When ordered Cd0.6Zn0.4S (I-4m2) is calculated with HSE06, the computed band gap is 2.45 eV. When hexagonal diamond elemental silicon ((10-10) plane strained biaxially by +3%) is calculated with GW (G0W0 from r2SCAN), the computed band gap is 0.72 eV. In experiments on unstrained Si (4-layer polytype, P63/mmc), the band gap is 1.2 eV (optical transmission). We ran r2SCAN on MgCN2 (R-3m) and found that its computed band gap is 0.72 eV. When dimolybdenum nitride (R-3m) (pressure: 8 GPa) is calculated with AM05, the computed band gap is 0.00 eV. As measured, Mo2N (phase not stated) at ambient pressure has a band gap of 0 eV (a metal, no gap). When KBa2BiO5 (Immm) ((010) plane strained biaxially by -2%) is calculated with PBEsol, the computed band gap is 1.72 eV. When ordered Al0.6Ga0.4Sb0.4As0.6 (Cm) ((001) plane strained biaxially by -0.5%) is calculated with HISS, the computed band gap is 1.73 eV. We ran LDA on ordered In0.5Al0.5P0.5As0.5 (R3m) and found that its computed band gap is 1.00 eV. When ordered FeNi2Mg0.5Hg0.5N (I4/mmm) is calculated with PBEsol+DMFT, the computed band gap is 0.00 eV. We ran MS-PBEl on ZrPt2Ge3 (Pm) and found that its computed band gap is 0.00 eV. We ran r2SCAN-L on dithallium telluride (P-3m1) and found that its computed band gap is 0.45 eV. When zabuyelite (dilithium carbonate) (C2/c) is calculated with r2SCAN+rVV10, the computed band gap is 5.80 eV. Experimentally, Li2CO3 (C2/c) has an optical gap of 7.5 eV (roughly, between 7.1 and 7.6 eV by the onset's assumed shape, at 295 K, by reflection electron energy loss spectroscopy). We ran r2SCANh on ordered Mg0.5Cd0.5S (P-4m2) and found that its computed band gap is 3.23 eV. When GePb3C3Sn (R3m) is calculated with r2SCAN+SOC, the computed band gap is 0.00 eV. We ran r2SCAN+SOC on ordered Pd4Te0.5S0.5 (P-4) ((001) plane strained biaxially by -0.8%) and found that its computed band gap is 0.00 eV. When CaAuZn2Sn (I4mm) is calculated with rMS-RPBEl, the computed band gap is 0.00 eV. We ran LC-ωPBE on Al4SiC4 (P63mc) (+2.25% uniaxial strain along [11-20], other dimensions held) and found that its computed band gap is 6.55 eV. As measured, unstrained Al4SiC4 (hexagonal wurtzite-type Al4SiC4, P63mc) has a band gap of 2.5 eV (phase modulated spectroscopic ellipsometry). We ran rev-vdW-DF2 on Ta2MoN3 (R32) (under uniaxial strain of +2% in the [0001] direction) and found that its computed band gap is 0.00 eV. When HfWCS (P-6m2) is calculated with HISS, the computed band gap is 0.00 eV. When Pb5CdSe6 (C2/m) is calculated with HSE06, the computed band gap is 1.18 eV. When Ta2PtGa3 (R-3m) (at the lattice parameters of Ta2PtCu3) is calculated with LDA, the computed band gap is 0.00 eV. We ran evGW0@r2SCAN on ordered Ga0.25Al0.75N (P-43m) and found that its computed band gap is 5.11 eV. Measurements on Ga0.25Al0.75N (alloy, P63mc) find a band gap of 5.2 eV (film, doped, 295 K, photoluminescence). When YAg2Ga2 (Fmmm) is calculated with HSEsol, the computed band gap is 0.00 eV. When ordered MgSe0.5S0.5 (P4/mmm) ((1,1) superlattice) is calculated with HSE06, the computed band gap is 3.07 eV. When LuCuCd (P63/mmc) is calculated with HISS, the computed band gap is 0.00 eV. When ordered Mg0.75Hg0.25Te (P-43m) (under uniaxial strain of +3% in the [001] direction) is calculated with DD-RSH-CAM, the computed band gap is 2.25 eV. When InGa2P3 (Cmc21) ((100) plane strained biaxially by +1.2%) is calculated with PBEsol, the computed band gap is 0.99 eV. We ran HSE06 on BaCu2GeS3Se (P1) and found that its computed band gap is 1.89 eV. When CaCd2ZnSe4 (R3m) (at 2 GPa) is calculated with GW (G0W0 from r2SCAN), the computed band gap is 2.01 eV. When zinc orthogermanate (I-42m) (at the lattice parameters of Zn2SiO4) is calculated with HSE06, the computed band gap is 4.11 eV. Measurements on unstrained Zn2GeO4 (R-3) find a band gap of 4.68 eV. When Ba3AlN3 (P63/m) is calculated with r2SCAN+SOC, the computed band gap is 0.56 eV. When Sc6CoNi3Zn2 (I4mm) is calculated with LDA, the computed band gap is 0.00 eV. When Al3Au4Sn (Im-3m) is calculated with HSE06, the computed band gap is 0.00 eV.